SnSi3 (#166); SevenNet-0 (machine-learned potential); atomic volume 23.4 Å³/atom
Al3B3N4As2 (P3m1), at 4.5 GPa; PBE+D3(BJ); atomic volume 11.0 Å³/atom
Cd6S5Se (#156); SevenNet-0 (machine-learned potential); atomic volume 26.9 Å³/atom
TiGeSi (#22), under biaxial strain of +0.5% in the (001) plane; MACE-MPA-0 (machine-learned potential); atomic volume 15.2 Å³/atom
hcp Re (#194); GGA-PBEsol; atomic volume 14.6 Å³/atom; vs measured: volume 14.71 Å³/atom (diffraction)